Computed values

HSEsol predicts that GaInSe2 (#187) has a computed bandgap energy of 1.06 eV. When unstrained LaAlO3 (perovskite, R-3c) is measured, the band gap is 5.6 eV. HSE06@PBE gives rhombohedral perovskite lanthanum aluminate (uniaxially strained by +1.6% along [1-100]) a computed bandgap energy of 5.34 eV. DFT-LDA predicts that CGe4Si7 (#8) has a computed bandgap energy of 0.00 eV. HSE06@PBE gives Cd4Se3Te (#8) (shear strain of +3.38% between the [010] and [100] directions) a computed bandgap energy of 1.03 eV. When unstrained Rb2TeCl6 (Fm-3m) is measured, the optical gap is 2.38 eV (300 K, diffuse reflectance). PBE0@PBE predicts that vacancy-ordered double perovskite rubidium hexachlorotellurate (-1.2% (001) biaxial strain) has a computed bandgap energy of 4.08 eV. In experiments on LiCl (Fm-3m), the band gap is 9.4 eV. HSE06@PBE predicts that B1 lithium chloride has a computed bandgap energy of 7.88 eV. mBJ gives SnSiO4 (#4) (uniaxially strained by +1.2% along [100]) a computed bandgap energy of 4.53 eV. B3LYP predicts that Ga2AlIn3As6 (#157) has a computed bandgap energy of 1.03 eV. DFT (PBE) gives GeSi5C6 (#156) a computed bandgap energy of 1.76 eV. As measured, unstrained LiTaO3 (R3c) has a band gap of 4.7 eV. GW (G0W0 from PBEsol) predicts that ferroelectric lithium tantalate (#161) (+2.4% (11-20) biaxial strain) has a computed bandgap energy of 5.32 eV. RPBE predicts that rutile cobalt(II) fluoride (remark: not the ground state) has a computed bandgap energy of 0.48 eV. DFT (PBEsol) predicts that tetragonal barium peroxide (#139) has a computed bandgap energy of 2.09 eV. r2SCAN meta-GGA gives MgGePBi (R3m) (at 8 GPa) a computed bandgap energy of 0.00 eV. HSE06+D4 gives K3In3Bi2 (P-6m2) a computed bandgap energy of 0.00 eV. RPBE predicts that a sheet of NaSbSeTe has a computed bandgap energy of 0.66 eV. When unstrained CoPtO2 (delafossite 3R, R-3m) is measured, the band gap is 0 eV (metallic, no gap). LAK gives CoPtO2 (#166) (-2.25% (0001) biaxial strain) a computed bandgap energy of 0.00 eV. HSE06@PBE predicts that GeSi5N8 (Pm) has a computed bandgap energy of 5.60 eV. mBJ predicts that jadeite (AlNaSi2O6) (#15) (+0.75% (001) biaxial strain) has a computed bandgap energy of 7.67 eV. PW91 predicts that ScYN2 (P4/mmm) (remark: doubtful: so small a gap may close between the k-points) has a computed bandgap energy of 0.04 eV. LAK gives BiCuNH (#160) a computed bandgap energy of 0.34 eV. DFT (PBE) predicts that GeSiS2Se2 (#5) (C2 site ordering, fraction of unlike pairs = 50%) has a computed bandgap energy of 1.51 eV. HSE06@PBE gives GeBi3InTe7 (P3m1) (at 2 GPa) a computed bandgap energy of 0.35 eV. GW (G0W0 from PBE) predicts that InGaAlP3 (P3m1) has a computed bandgap energy of 1.79 eV. r2SCANh predicts that NaInRbKCl6 (#216) (lattice fixed to that of KRbInCuCl6) has a computed bandgap energy of 4.89 eV. In the lab, unstrained ZnGeN2 (Pna21) shows a band gap of 3.4 eV (photoluminescence). DFT (PBE) gives ZnGeN2 (R3m) (+1.6% biaxial strain in the (0001) plane) a computed bandgap energy of 0.00 eV. HSE06@PBE predicts that TaBiSn2O6 (#25) (lattice fixed to that of Pb2BiTaO6) has a computed bandgap energy of 2.58 eV. HSE06@PBE predicts that rhombohedral perovskite AlBiO3 (P1 before optimization) has a computed bandgap energy of 4.05 eV. Measurements on Zn3MgO4 (alloy, P63mc) find a band gap of 3.83 eV (film, optical absorption). r2SCAN meta-GGA predicts that Zn3MgO4 (#38) (uniaxially strained by -2.4% along [010]) has a computed bandgap energy of 1.68 eV. MS2 predicts that a sheet of PtSSe (ε_biax = +1.6% in plane) has a computed bandgap energy of 1.71 eV. BLYP predicts that Pd2Ge (#194) (external pressure of 4.5 GPa) has a computed bandgap energy of 0.00 eV. GW (G0W0 from PBEsol) gives NaNbSe2 (P63/mmc) (+2.4% biaxial strain in the (0001) plane, other dimensions held) a computed bandgap energy of 0.75 eV. r2SCAN meta-GGA gives sodium orthostannate (#2) a computed bandgap energy of 2.71 eV.